Computed values

Compound  Symmetry  Case  Method  Remark  Result  measured
dhcp Co  P63/mmc  -  DFT-PBE  -  DOS near EF (about ±0.2 eV) 0.913 states/eV per atom; ⟨vF⟩ 3.217 10⁵ m/s; spin polarisation near the Fermi level -65.93 %; largest single-site spin moment (m_max) 1.724 μB  Co (phase not stated): ordered moment 1.71 μB (for Co, net of 3d and 4s parts, neutron diffraction)
CuWO₄  P-1  -1% axial strain in the [010] direction  MACE-MPA-0 (machine-learned potential)  -  strain energy 0.496 meV/atom; uniaxial stress (+ tensile, − compressive) -1.330 GPa  -
CoAuSb4  C2/m  -  vdW-DF2  -  DOS near EF (about ±0.2 eV) 0.718 states/eV per atom  -
HfSi₂O₆  C2  -  GLLB-SC  -  calculated E_gap 9.11 eV  -
LiBaBi  P-62m  -  PBE+D3  -  directionally averaged hole effective mass (harmonic mean) 0.137 m_0  -
L12 Fe3Pt  Pm-3m  at 12 GPa  DFT-PBEsol  -  V/N 11.9 Å³/atom  Fe3Pt (Pm-3m) at ambient pressure: volume 14.49 Å³/atom (diffraction)
YPb2Ge2  P-3m1  -  DFT-PBE  -  ΔHf -0.27 eV per atom  -
ordered Rb₀.₅Na₀.₅F  R-3m  -  DFT-PBE  -  static k value 7.6  -
TaNbBi2  Imm2  -  PET-OMAD-S (machine-learned potential)  -  Hill shear modulus 43.24 GPa; Young's modulus (Voigt–Reuss–Hill average) 115.6 GPa; Poisson's ratio (Hill) 0.337; polycrystalline longitudinal sound velocity 3.699 km s⁻¹; transverse wave speed cT in a polycrystalline solid 1.837 km s⁻¹; Debye temperature ΘD from the average sound velocity 217.7 K  -
W3ZrSe8  Pmm2  -0.5% uniaxial strain along [001]  DFT-PBEsol  -  DOS near EF (about ±0.4 eV) 0.327 states/eV per atom  -
hexagonal WO3  P6/mmm  at 6 GPa  DFT-PBEsol  -  volume strain εV -3.055 %  -
Au₃AgIn  P3m1  -1% equibiaxial strain in (0001)  PBE+D3  -  V/N 20.2 Å³/atom  -
ordered In₀.₅Ga₀.₅P₀.₆₂₅As₀.₃₇₅  Cm  +0.8% axial strain in the [010] direction  DFT-PBE  -  calculated E_gap 0.24 eV  -
CaSn₂CdO₄  Pm  under 1.5 GPa  HSE06@PBE  -  calculated smallest valence-to-conduction band gap at the same k-point 2.054 eV  -
Sr₂RuZrO₆  P4/mmm  under 8 GPa  DFT-PBE  -  DOS near EF (about ±0.2 eV) 0.285 states/eV per atom  -
CuFeV₄O₁₂  P-1  -0.5% axial strain in the [100] direction  DFT (LDA)  -  lattice constant a 5.002 Å; b 6.645 Å; unit cell dimension c 7.011 Å; density 4.008 g cm⁻³; mean nearest-neighbour distance 1.720 Å; minimum first-shell distance around O 1.639 Å  -
Zn2SSe  P3m1  +1% biaxial strain in the (0001) plane  PBE+U  -  V/N 21.8 Å³/atom  -
Mn2AuIn  P4/mmm  -  DFT-PBEsol  -  density 10.77 g cm⁻³; mean nearest-neighbour distance 2.735 Å; lattice constant a 3.349 Å; average distance from the In site to its 14 nearest neighbors 2.988 Å  -
Pd₆Ge₂Si  P-6  +1% equibiaxial strain in (0001)  MACE-MPA-0 (machine-learned potential)  -  V/N 15.2 Å³/atom  -
anti-NiAs-type NbN  -  +0.8% axial strain in the [0001] direction  PET-MAD-S 1.6 (machine-learned potential)  -  lowest Γ-point phonon frequency excluding acoustic modes (imaginary reported as negative) 175.4 cm-1  -
FeGeSi  Cmmm  -  PET-OMat-S (machine-learned potential)  -  compression modulus 140 GPa  -
MnCdTe₂  R3m  under 2 GPa  WC  not the ground state  net magnetization 1.25 μB/atom  -
ordered Ge₁.₅Si₁.₅N₄  P-6  +0.8% equibiaxial strain in (0001)  DFT-PBEsol  -  strain energy 2.031 meV/atom; average in-plane normal stress (+ tensile, − compressive) 3.723 GPa  -
Sb2Te3  R-3m  -0.75% uniaxial strain along [11-20]  DFT-HSE06  doubtful: the step to a band edge, which was taken from another method's bands, may not hold here  calculated E_gap 0.00 eV  unstrained Sb2Te3 (rhombohedral tetradymite-type, R-3m): band gap 0.26 eV (4.2 K, tunnelling spectroscopy)
RuPtMn₂  F-43m  -  WC  not the ground state; doubtful  net magnetization 1.22 μB/atom  -
RuCoPtRh  P4mm  -  SevenNet-0 (machine-learned potential)  -  compression modulus 149 GPa  -
MoSe₂  -  2D form, lattice fixed to that of MoS₂  WC  -  calculated smallest valence-to-conduction band gap at the same k-point 1.961 eV  -
Ge₂Sc₂Te₅  Cm  -  B3LYP  -  calculated smallest valence-to-conduction band gap at the same k-point 2.166 eV  -
HfSi₃O₈  C2  -  DFT-PBEsol  -  density 3.012 g cm⁻³; mean nearest-neighbour distance 1.647 Å; lattice constant a 7.493 Å; b 7.631 Å; unit cell dimension c 7.536 Å; conventional-cell β 90.05 degrees  -
ordered KTa₀.₅Nb₀.₅O₃  P4/mmm  under 10 GPa  HSE06@PBE  -  calculated E_gap 3.57 eV  KTa0.5Nb0.5O3 (alloy) at ambient pressure: band gap 3.6 eV
PtSiCSn  P3m1  +0.75% biaxial strain in the (0001) plane  rev-vdW-DF2  -  V/N 16.4 Å³/atom  -
RbNaSe  Cmcm  -  DFT-PBE  -  calculated E_gap 1.23 eV  -